Simulation summary

Measurements on Ba3SrTa2O9 (P63/mmc) find a volume of 16.34 Å³/atom (diffraction). According to GGA-PBEsol, Ba$_{3}$SrTa$_{2}$O$_{9}$ (No. 164) has an average volume per atom of 15 Å^3/atom. According to PET-MAD-S 1.6 (machine-learned potential), FrAgS (No. 63) has a bulk elastic modulus of 12 GPa. According to PBEsol+DMFT, the neutral V$_\text{O}$ defect (next to 2 Fe) in Ba$_{3}$HfFe$_{2}$O$_{9}$ (No. 164) (calculated in a cell of 30 atoms) has a maximum long-time d-shell magnetic moment in the paramagnetic phase of 4.415 Bohr magnetons and a maximum short-time (τ = 0) d-shell moment of 4.481 Bohr magnetons. At the MN12-SX level, a neutral Hg-on-Zn antisite (next to 4 Te) in HgZnSeTe (P3m1) (32-atom cell) shows a calculated HOMO-LUMO energy gap ΔE$_{HL}$ of 0.114 eV. According to r2SCAN meta-GGA, the SrPtZn (010) surface (No. 62) (8.9 Å slab) (remark: doubtful) has a near-Fermi-level density of states (DOS, window half-width ≈ 0.2 eV) of 0.371 states/eV per atom. At the SevenNet-0 (machine-learned potential) level, the neutral Mo$_\text{Co}$ defect in MoCoNi$_{2}$Si$_{5}$ (No. 119) (45-atom host supercell, chemical potentials taken from the elemental phases) shows a ΔE$_{f}$ of 1.3 eV. According to HISS, Sc$_{4}$AlSeS$_{2}$ (No. 10) has a calculated electronic band gap of 0.0 eV. According to PET-OMat-S (machine-learned potential), Ag$_{5}$Sn (No. 12) has an E$_{f}$ of 0.0 eV/atom. At the GGA-PBEsol level, the (100) surface of NiZrP2 (P4/nmm) (3.6 Å film) shows a work function φ of 4.5 eV. According to r2SCAN+rVV10, the neutral Cd$_\text{i}$ defect in Cd$_{7}$ZnS$_{5}$Se$_{3}$ (No. 156) (48-atom host supercell, chemical potentials taken from the elemental phases) has a ΔE$_{f}$ of 2.1 eV. According to v2-sregTM, the Nb$_\text{Ti}$ defect (next to 3 Se and 3 Te) in Ti$_{2}$Pd$_{3}$Te$_{8}$Se$_{2}$ (No. 156) (1 out of 6) has a near-Fermi-level density of states (DOS, window half-width ≈ 0.4 eV) of 0.595 states/eV per atom. According to r2SCAN+SOC, Al substituting for Ga (next to 1 As and 3 Sb) in InGa3As3Sb (P3m1) (1 in 12) (remark: doubtful: it includes the strain energy of another functional's geometry) has an energy of substitution of -0.1 eV. At the r2SCAN meta-GGA level, the Cr$_\text{Fe}$ defect in NaFeH$_{3}$ (No. 194) (1 out of 6) shows an a-axis length of 5.073 Å, a c of 4.654 Å, an average distance from the dopant site to its 6 nearest neighbors of 1.818 Å and a ΔV$_{atom}$/V$_{atom}$ of 2.247 %. At the HSE06 hybrid DFT level, the CaHOF (100) surface (No. 31) (10.6 Å slab) shows a calculated direct gap E$_{g}$,dir of 5.788 eV. At the BEEF-vdW level, Co$_{5}$IrPd$_{6}$ (No. 8) (short dopant–dopant distance) (remark: doubtful: it includes the strain energy of another functional's geometry) shows an energy of the pair relative to the two isolated defects of 0.089 eV. At the PET-OMAD-S (machine-learned potential) level, NbV$_{3}$O$_{10}$ (No. 1) shows an average volume per atom of 13 Å^3/atom. According to PBEsol+DMFT, CoNiGe (No. 26) has a maximum long-time d-shell magnetic moment in the paramagnetic phase of 0.285 Bohr magnetons and a maximum short-time (τ = 0) d-shell moment of 1.426 Bohr magnetons. According to PET-OMAD-S (machine-learned potential), ZrPdAg (No. 194) has an E$_{f}$ of -0.4 eV/atom. According to HSE06 hybrid DFT, the MoFe$_{2}$Pt$_{3}$ (101) surface (No. 123) (10.5 Å slab) has a work function φ of 4.6 eV. According to HSE06 hybrid DFT, the VSnS$_{4}$ (001) surface (No. 14) (9.3 Å slab) has a magnetic moment per atom of 0.2 μB/atom. At the HSE06 hybrid DFT level, the Pt$_\text{Rh}$ defect in Mg$_{2}$RhBiO$_{6}$ (No. 146) (1 out of 4) shows a calculated widest gap in the density of states around E$_{F}$ of 1.298 eV and a calculated HOMO-LUMO energy gap ΔE$_{HL}$ of 0.000 eV. At the MS-PBEl level, BaCa$_{2}$Mg (No. 123) shows a near-Fermi-level density of states (DOS, window half-width ≈ 0.2 eV) of 1.225 states/eV per atom and an average band velocity magnitude at E$_{F}$ of 2.773 10⁵ m/s. At the rVV10 level, Se substituting for P in LaNiP (P63/mmc) (1 in 12) (remark: doubtful: it includes the strain energy of another functional's geometry) shows an energy of substitution of 0.0 eV. At the GGA-PBEsol level, Pd$_{3}$Se$_{4}$ (No. 12) shows a Debye temperature from elastic wave velocities of 228.1 K. According to PET-OMat-S (machine-learned potential), the Br$_\text{S}$ defect (site 6 of 7) in Ag$_{4}$CdGe$_{2}$S$_{7}$ (No. 9) (1 out of 14) has an energy of substitution of 0.2 eV. According to HSE06 hybrid DFT, a sheet of MgGe2I6 (C2/m) (1 layer) (remark: doubtful: it includes the strain energy of another functional's geometry) has an E$_{f}$ of -0.7 eV/atom. At the GGA-PBEsol level, the O$_\text{N}$ defect in ScHfN$_{2}$ (No. 194) (1 out of 16) shows a near-Fermi-level density of states (DOS, window half-width ≈ 0.4 eV) of 0.280 states/eV per atom. At the HISS level, a slab model of the (100) surface of Ti$_{5}$Sn (thickness ~8 Å, Hf replacing the outermost Ti atoms) shows a work function φ of 4.2 eV. According to GGA-PBEsol, the neutral V$_\text{Fr}$ defect in FrCuCl$_{3}$ (No. 15) (calculated in a cell of 30 atoms) has a total magnetic moment per cell of 5.007 Bohr magnetons and a maximum site-projected spin moment of 0.443 Bohr magnetons. According to HSE06 hybrid DFT, the (101) surface of Sc2NiAl4Ge2 (I4/mmm) (7.8 Å film) has a calculated electronic band gap of 0.0 eV. According to HSE06 hybrid DFT, the Ir$_\text{Co}$ defect in cubic Laves phase TaCo$_{2}$ (1 out of 16) (remark: doubtful: the cell isn't fully relaxed) has a near-Fermi-level density of states (DOS, window half-width ≈ 0.4 eV) of 0.480 states/eV per atom, a spin polarisation in the vicinity of the Fermi level of 21.27 %, a total magnetic moment per cell of 35.08 Bohr magnetons and a maximum site-projected spin moment of 2.210 Bohr magnetons. At the rSCAN level, the Al$_{3}$AsSb$_{2}$ (10$\bar{1}$0) surface (No. 186) (11.0 Å slab) (remark: doubtful: it includes the strain energy of another functional's geometry) shows a surface energy per unit area of 0.6 J m⁻².